Simulation summary

When K2MnCl5 [P4/mmm, No. 123] (transition: Néel) is calculated with r2SCAN linear response, Monte Carlo, the Néel temperature by linear response is 97 K.

When Si3O5F2 [Ama2] is calculated with r2SCAN meta-GGA, the formation energy is -3.1 eV/atom.

When Fe7O12 [Im-3] is calculated with r2SCAN meta-GGA, the formation energy is -1.4 eV/atom.

When V4MoC4 [I4/m] is calculated with r2SCAN meta-GGA, the net magnetic moment is 0.0 μB/atom.

When SrCuF4 [I4/mcm, No. 140] is calculated with HSE06 hybrid DFT, the calculated band gap is 5.6 eV.

We ran an optimally tuned hybrid (PBE-based, with a spin-orbit correction) on ScHf2TiN5 [Cm] and found that its calculated excess of the least direct gap over the band gap, by the optimally tuned hybrid is 0.27 eV.

When LaCeNi2P2 [P-3m1, No. 164] is calculated with r2SCAN meta-GGA, the density is 6.86 g/cm³, the energy above competing phases is 0 meV/atom, the cohesive energy is 5.27 eV/atom and the states at Fermi level is 0.51 per eV per atom.

We ran r2SCAN meta-GGA on YbPSO7 [P1, No. 1] and found that its volume is 16 Å³/atom.

When FeZrCl6 [P-31c, No. 163] is calculated with r2SCAN+U+rVV10, the spin polarisation of a current along its best direction is 0.0 %, the largest altermagnetic splitting is 0.00 eV and the mean altermagnetic splitting is 0.000 eV.

We ran r2SCAN meta-GGA on NiMnSe2 [P-3m1] and found that its calculated least direct gap is 0.56 eV.

We ran r2SCAN+rVV10 on Ag4AuSbTe4 [Cc, No. 9] and found that its density is 7.87 g/cm³ and its cohesive energy is 2.97 eV/atom.

When KRu3O6 [P-1, No. 2] is calculated with r2SCAN meta-GGA, the calculated band gap is 0.2 eV.

When Ag3VO4 [R3m, No. 160] is calculated with r2SCAN meta-GGA, the density is 6.17 g/cm³ and the cohesive energy is 4.31 eV/atom.

We ran r2SCAN+rVV10 on ordered In0.75Ga0.25Br [Pmm2, No. 25] and found that its density is 5.08 g/cm³, its energy above competing phases is 40 meV/atom and its cohesive energy is 2.80 eV/atom.

When NaCu3Te2 [R-3m, No. 166] is calculated with DD-r2SCANH with spin-orbit coupling, the excess of the least direct gap over the band gap by DD-r2SCANH is 0.00 eV.

When Ca3MnN3H [P6_3/m, No. 176] is calculated with r2SCAN meta-GGA, the largest atomic moment is 0.75 μB, the magnetisation is 0.00 T and the lead of parallel spins over the best other order is -6 meV per magnetic atom.

We ran DFT (PBE) on Rb3GdI6 [P21/c] and found that its calculated band gap is 1.6 eV.

When T2-MgAl2C2 is calculated with HSE06 hybrid DFT, the volume is 11 Å³/atom. In the lab, it shows a volume of 11.49 Å³/atom (298 K, diffraction).

We ran DFT (PBEsol) on RbV3Sb5 [P6/mmm, No. 191] and found that its density is 6.01 g/cm³ and its states at Fermi level is 0.73 per eV per atom.

When Sc2MnCo2Ni [C2/m, No. 12] is calculated with r2SCAN meta-GGA, the density is 6.26 g/cm³, the energy above competing phases is 8 meV/atom, the cohesive energy is 4.55 eV/atom and the states at Fermi level is 0.50 per eV per atom.

When KTiF5 [Imm2, No. 44] is calculated with r2SCAN meta-GGA, the calculated band gap is 5.0 eV.

We ran DFT (PBE) on (H3O)Cl [R3m, No. 160] and found that its formation energy is -0.9 eV/atom.

When La2BrCl2 [C2/m, No. 12] is calculated with r2SCAN+rVV10, the formation energy is -2.1 eV/atom.

We ran LAK on SrMgSi [P-62m, No. 189] and found that its formation energy is -0.3 eV/atom.

We ran r2SCAN meta-GGA on Lu2BeO4 [Fddd, No. 70] and found that its formation energy is -3.5 eV/atom.

When Cs2UPoO6 [Fm-3m, No. 225] is calculated with HSE06 hybrid DFT, the calculated band gap is 3.0 eV.

We ran HSE06+D3 on jacutingaite (HgPt2Se3) and found that its density is 11.40 g/cm³ and its energy above competing phases is -44 meV/atom. In the lab, it shows a density of 10.9 g/cm³ (jacutingaite, synthetic).

When Rb2CoFeS4 [C2] is calculated with r2SCAN meta-GGA, the calculated band gap is 0.0 eV.

When Cr3MoS6 [R-3, No. 148] is calculated with r2SCAN meta-GGA, the formation energy is -1.0 eV/atom.

When AgBiTe2 [P4/mmm] is calculated with r2SCAN+rVV10, the formation energy is -0.1 eV/atom.

When Gd2MgSiO6 [P2_1/c, No. 14] is calculated with DFT (PBE), the density is 7.09 g/cm³, the energy above competing phases is 83 meV/atom and the cohesive energy is 6.31 eV/atom.

We ran DFT (PBE) on K3MoF6 [Fm-3m, No. 225] and found that its density is 2.85 g/cm³, its energy above competing phases is 44 meV/atom and its cohesive energy is 4.18 eV/atom. Experiment gives it a density of 3.23 g/cm³ ((NH4)3FeF6 type).